{"compound": "NaCl-type lanthanum arsenide", "system": "-3% equibiaxial strain in (001)", "method": "MACE-MPA-0 (machine-learned potential)", "mean atomic volume [Å³/atom]": 28.3, "experimental value": "unstrained LaAs (Fm-3m): volume = 29.09 Å³/atom (diffraction)"}